Simulation summary

Within PBEsol+DMFT, Mn₄FeNi₃ in Pmmm, No. 47 is found to have a largest lasting moment of a d shell in the paramagnet of 3.485 μB and a largest instantaneous moment of a d shell of 3.648 μB.
Cs2ZnI4 in P21/m was studied in PET-MAD-S 1.6+D3(BJ) (machine-learned potential), where its lowest optical phonon at the zone centre (negative if imaginary) equals 23.78 cm⁻¹.
InBiTa₂O₈ in I-4, No. 82 was studied in M06-SX, where its computed smallest direct gap equals 4.822 eV.
Within r²SCAN, In₃AlAs₂Sb₂ in P-4m2, No. 115 ([100] axis strained uniaxially by +3.6%) (remark: doubtful: the gap is so narrow that the bands may be crossed or inverted) is found to have a computed band gap of 0.13 eV.
Al₆Si₅ in R-3c, No. 167 (external pressure of 10 GPa) was studied in HSE06, where its computed band gap equals 0.85 eV.
Zr₂YSe₄ in P2/m, No. 10 was studied in GFN1-xTB (tight binding) (remark: doubtful: it relaxed to a cell whose proportions differ from the given one's by over 8%), where its lowest optical phonon at the zone centre (negative if imaginary) equals 44.58 cm⁻¹.
Mg₂Cd₃SeTe₄ in I4mm, No. 107 was studied in HSE06 (remark: doubtful: it includes the strain energy of another functional's geometry), where its energy of formation equals -0.64 eV per atom.
CdTaNi₂ in P4/mmm, No. 123 was studied in PBEsol (remark: without LO-TO splitting), where its top optical phonon equals 216 cm⁻¹.
Within PBEsol, MnRu₂PtNi₄ in P4/mmm, No. 123 is found to have a density of 11.96 g/cm³, a mean distance to the nearest neighbour of 2.543 Å, a lattice constant a of 3.649 Å, a lattice constant c of 7.165 Å and a mean distance from the Ru site to its 12 nearest neighbours of 2.565 Å.
Within HSE06+D3, C₆H₆S₆ in P2₁/c, No. 14 ([010] axis strained uniaxially by +2.4%) is found to have a longest distance from C to its first shell of neighbours of 1.097 Å and a mean transverse strain of -0.527 %.
Within OFR2, V₂CrFe in Fm-3m, No. 225 is found to have a volume of 11.6 Å³ per atom.
KRuO₃ in P2₁/c, No. 14 (-0.5% equibiaxial strain in (001)) was studied in PBEsol (remark: doubtful: the cell isn't fully relaxed), where its net moment equals 0.05 μB per atom.
Within HSE06+D3(BJ), C₂As₂F₁₂N₂Te₄ in P2₁/c, No. 14 (external pressure of 8 GPa) (remark: doubtful: the cell isn't fully relaxed) is found to have a lowest optical phonon at the zone centre (negative if imaginary) of 24.28 cm⁻¹.
In₂AlAs₂Sb in P-3m1, No. 164 was studied in HSE06, where its computed band gap equals 0.00 eV.
caesium silver bismuth chloride in P4/mmm, No. 123 (P4/mmm configuration, 67% heteroatomic pairs) was studied in HSE12s (remark: doubtful: it includes the strain energy of another functional's geometry), where its energy relative to the Fm-3m order equals 46.40 meV/atom.
CsRbCu6Se4 in Cm was studied in r²SCAN (remark: doubtful), where its hole mass (harmonic mean over directions) equals 0.368 m_e.
Within MS-B86bl, W5Mn3 in I4/mmm (remark: doubtful: it includes the strain energy of another functional's geometry) is found to have an energy of formation of 0.15 eV per atom.
Nb₃Co in P4/mmm, No. 123 was studied in MACE-MPA-0 (machine-learned potential) (remark: without LO-TO splitting), where its top optical phonon equals 242 cm⁻¹.
LuZnPTe in R-3m, No. 166 was studied in vdW-DF-C09 (remark: doubtful: it includes the strain energy of another functional's geometry), where its energy of formation equals -0.79 eV per atom.
SbAs₃Te₆ in P2₁/m, No. 11 (+2.4% equibiaxial strain in (001)) was studied in HSE06, where its computed band gap equals 0.62 eV.
Cs₂Zn₃Cd₅P₂As₄ in Fmm2, No. 42 was studied in PBEsol, where its volume equals 24.6 Å³ per atom.
Within LDA, C₂₆H₁₀F₂N₄S₂ in P-1, No. 2 (external pressure of 3 GPa) is found to have a computed band gap of 0.38 eV.
Within vdW-DF2, CaMg₂Co in Cmcm, No. 63 is found to have an energy of formation of -0.09 eV per atom.
FeCo₂B in Pnma, No. 62 (+1.2% equibiaxial strain in (010)) was studied in r²SCAN, where its longest distance from Fe to its first shell of neighbours equals 2.171 Å and its strain normal to the (010) plane equals -1.060 %.
ScAlN₂ in Pca2₁, No. 29 was studied in PET-MAD-S 1.6 (machine-learned potential), where its volume equals 11.9 Å³ per atom.
Within r2SCAN+rVV10, Cd₂SeTe in P4/nmm, No. 129 is found to have a density of states within about 0.2 eV of the Fermi level of 0.214 states/eV per atom.
Within r²SCAN, Sc₂TeSe in Cm, No. 8 is found to have a density of states within about 0.4 eV of the Fermi level of 0.638 states/eV per atom and an energy relative to the R3m order with 40% unlike pairs of 83.64 meV/atom.
Within PBE0, cubic boron nitride is found to have a computed smallest direct gap of 11.29 eV. In the lab, BN (hexagonal (layered), P63/mmc) shows a smallest direct gap of 6.42 eV (film, 300 K, photocurrent excitation spectroscopy).
Ca₆Tl₂O in Fm-3m, No. 225 was studied in vdW-DF3-opt1, where its density of states within about 0.2 eV of the Fermi level equals 1.077 states/eV per atom.
Within LDA, Pb₂Sc₂O₅ in C2/m, No. 12 (remark: doubtful) is found to have a mean electron mass of 0.80 electron masses.
Within PBEsol, SrMnZnAs in P4/nmm, No. 129 (with the lattice vectors of SrMnZnP) is found to have a net moment of 0.40 μB per atom.
Within HSE06+D3, Ga₂SeS in P2₁/m, No. 11 is found to have a density of 4.353 g/cm³ and a mean distance to the nearest neighbour of 2.369 Å.